cubic NiVP(110) slab in F$\bar{4}$3m, #216, 3.8 Å thick layer by PET-OMat-S (machine-learned potential) -> surface formation energy 1.40 J/m²
Bi2O3 in R-3c, (0001) surface, 6.9 Å film by PBE+D3(BJ) -> electron affinity 1.84 eV
monoclinic ordered Al$_{0.25}$Ga$_{0.75}$N(010) slab in Cm, #8, 8.0 Å thick layer by HSE06@PBE -> theoretical electronic band gap 3.04 eV [experiment: Al0.25Ga0.75N (alloy, amorphous): optical gap 4.1 eV (film, from transmission cutoff near 300 nm, UV-visible transmission)]
InW3 in Fm-3m by DFT-PBE (remark: doubtful: the cell and its end members may not have kept one structure) -> ΔE$_{mix}$ vs. Im$\bar{3}$m W and Im$\bar{3}$m In 593.5 meV per atom
SnGeSe4 in C2/m, sheet, 1 layer by DFT (LDA) -> formation energy -0.17 eV/atom
monoclinic ZrHf$_2$S$_6$ in C2/m, #12, nanosheet, layer count 2 by PET-OMat-S+D3(BJ) (machine-learned potential) -> cleaving energy 0.43 J/m²
1T-platinum(IV) selenide in P$\bar{3}$m1, #164, Cl on the Se site, 1 out of 18 by PET-OMat-S (machine-learned potential) (remark: doubtful: it includes the strain energy of another functional's geometry) -> substitution energy 0.18 eV
Si3C2Ge in I-4m2 by MACE-MPA-0 (machine-learned potential) (remark: without LO-TO splitting) -> highest-frequency Γ mode without LO–TO splitting 685 1/cm
tetragonal CuRu$_2$Ti(110) slab in P4/mmm, #123, 6.5 Å thick layer by DFT (r2SCAN) (remark: doubtful: it includes the strain energy of another functional's geometry) -> surface formation energy 2.21 J/m²
rhombohedral Ge$_5$Si$_7$ in R3, #146 by hybrid DFT (HSE06) -> theoretical largest spacing between adjacent energy levels near the Fermi level 0.987 eV, theoretical highest occupied to lowest unoccupied eigenvalue gap 0.987 eV
trigonal Al$_2$GaN$_3$ in P3m1, #156 by PBE+D3(BJ) -> theoretical largest spacing between adjacent energy levels near the Fermi level 3.057 eV, theoretical highest occupied to lowest unoccupied eigenvalue gap 3.057 eV [experiment: Al2GaN3 (alloy, P63mc): band gap 4.87 eV (film, optical transmittance and reflectance)]
BiSbSeTe$_2$, nanosheet by PW91 (remark: doubtful) -> ionisation energy 5.81 eV
monoclinic Mo$_2$W$_2$Ta in C2/m, #12 by PET-OMat-S (machine-learned potential) -> lowest ω$_{opt}$(Γ) (< 0 if imaginary) 125.2 1/cm
trigonal CoFe$_2$Mn(11$\bar{2}$0) slab in P3m1, #156, 4.9 Å thick layer by DFT-PBEsol (remark: doubtful) -> average nearest-neighbor distance ⟨d$_{NN}$⟩ 2.298 angstrom, distance between the top and bottom atomic planes of the slab 3.422 angstrom, smallest interatomic separation 2.285 angstrom
orthorhombic Ba6SiGeI4 in Fdd2 by DFT-PBE -> volume per atom 45.3 Å^3/atom
α-titanium(II) oxide(100) slab in C2/m, #12, 12.3 Å thick layer by WC -> E$_{vac}$ − E$_F$ 2.60 eV [experiment: TiO (phase not stated): work function 4.7 eV (photoemission spectroscopy)]
monoclinic Al$_5$Co$_4$Ti$_3$ in Pm, #6, Mg on the Ti site (site 3 of 3), 1 out of 6 by DFT-PBEsol -> lattice parameter a 5.454 angstrom, b-axis length 3.597 angstrom, unit-cell parameter c 8.586 angstrom, average bond length at the dopant site (12 nearest neighbors) 2.711 angstrom, relative change in mean atomic volume 0.713 %
orthorhombic SnTiZr$_2$N$_4$Cl$_4$ in Fmm2, #42 by hybrid DFT (HSE06) -> theoretical E$_g$^dir 2.377 eV
Ga2AsSb in R3m, (11-20) surface, 4.2 Å film by DFT-PBEsol -> ionisation energy 5.02 eV
tetragonal LaSi$_2$TaO$_8$ in I$\bar{4}$m2, #119 by DFT-PBEsol -> hole effective mass m$_h$* harmonically averaged over directions 1.244 m0, isotropic shear modulus μ (Hill approximation) 71.52 GPa, aggregate Young's modulus Y (VRH) 191.1 GPa, elastic stiffness constant C$_{11}$ 356.4 GPa, elastic stiffness constant C$_{12}$ 52.28 GPa, elastic stiffness constant C$_{13}$ 128.3 GPa
triclinic Se$_5$S$_4$ in P1, #1 by rev-vdW-DF2 (remark: doubtful: it includes the strain energy of another functional's geometry) -> ΔE$_{mix}$ vs. P3221 Se and P3221 S 34.73 meV per atom
orthorhombic NiPtV(110) slab in Imm2, #44, 4.3 Å thick layer by DFT-PBE -> D(E) averaged from about 0.2 eV below to about 0.2 eV above E$_F$ 0.875 states/eV per atom
rhombohedral ordered Cd$_{0.5}$Zn$_{0.5}$O in R3m, #160 by DFT (LDA) -> lattice parameter a 3.311 angstrom, unit-cell parameter c 16.85 angstrom, crystal density 6.532 g/cc, average nearest-neighbor distance ⟨d$_{NN}$⟩ 1.990 angstrom, smallest interatomic separation 1.911 angstrom
hexagonal MoZrN$_2$ in P$\bar{6}$m2, #187 by DFT-PBEsol -> lowest ω$_{opt}$(Γ) (< 0 if imaginary) 175.3 1/cm
trigonal GaInPSb(11$\bar{2}$0) slab in P3m1, #156, 8.4 Å thick layer by DFT (LDA) -> ionisation energy 4.93 eV
monoclinic Zn$_4$S$_2$SeTe(010) slab in Cm, #8, 10.1 Å thick layer by DFT (LDA) -> theoretical E$_g$^dir 1.774 eV
monoclinic CoC$_2$N$_2$S$_2$ in C2/m, #12, nanosheet, layer count 2 by HSEsol -> ionisation energy 5.80 eV
TlGaSeTe in P4/mbm, (100) surface, 12.7 Å film by PW91 -> electron affinity 4.75 eV
trigonal GaAl$_4$B$_7$N$_{12}$ in P3m1, #156 by PET-OMat-S (machine-learned potential) -> volume per atom 8.0 Å^3/atom
3R-molybdenum(IV) telluride, nanosheet, layer count 3 by DFT (LDA) (remark: doubtful) -> ionisation energy 4.22 eV [experiment: MoTe2 (P63/mmc): ionisation energy 4.9 eV ((0001) face, photoemission)]
rhombohedral ordered Rb$_2$S$_{0.5}$Te$_{0.5}$ in R$\bar{3}$m, #166, neutral Rb vacancy (4-fold site), 24 atoms/cell by DFT (r2SCAN) -> avg. 1NN radial relaxation around the defect (+ outward, − inward) 0.081 angstrom, max. displacement of host atoms 0.260 angstrom
tetragonal NbTaS$_2$F$_4$ in P4/mmm, #123, neutral Ta self-interstitial, 32-atom host supercell, chemical potentials taken from the elemental phases by PET-OMAD-S (machine-learned potential) -> E$_{form}$ 1.27 eV